Computed values

formula, symmetry, case, method, calculated bandgap energy [eV], experiment
B2NP, I-42d, at 1.5 GPa, M08-SO, 5.84, -
lanthanum copper indium oxide LaCu2InO4, P-3m1, "(0001) plane strained biaxially by +3%, remaining dimensions unchanged", HSE06 hybrid DFT, 1.27, -
ordered Ga0.5Al0.5N, R3m, uniaxially strained by +1% along [11-20], r2SCAN meta-GGA, 3.13, -
strontium germanide Sr2Ge, Fm-3m, uniaxially strained by -0.5% along [111], MN12-SX, 0.76, -
Sr3Sc2Cu2O5S2, I4/mmm, -, DD-PBE0, 3.31, "band gap 3.3 eV (polycrystal, 295 K, diffuse reflectance)"
ordered Cd0.5Mg0.5Se0.25Te0.75, P3m1, sheared by +1.5% between the [1-100] and [11-20] axes, r2SCAN meta-GGA, 1.71, -
Ta3NbCo4Ge4, P-43m, "+1% uniaxial strain along [110], other dimensions held", rVV10, 1.14, -
ordered PbSe0.5Te0.5, R-3m, -, N12, 0.56, "PbSe0.5Te0.5 (alloy, Fm-3m): band gap 0.3 eV (300 K, optical gap)"
InBi, P4/nmm, -, HISS, 0.00, -
cadmium arsenide CdAs2, I4_122, "uniaxial strain ∥ [110]: -2.4%, transverse dimensions constant", M06-HF, 5.39, "unstrained CdAs2 (I4122): band gap 1.0 eV (approximate value, crystalline)"
InAlN2, P3m1, +1% biaxial strain in the (11-20) plane, GW (G0W0 from r2SCAN), 2.00, "Al0.5In0.5N (alloy, wurtzite, P63mc): optical gap 2.56 eV (film, sputtered on sapphire, degenerate n-type 10^20-10^21 cm-3, Burstein-Moss shifted)"
K2Ca2SbBi, P4mm, -, HSE06 hybrid DFT, 1.75, -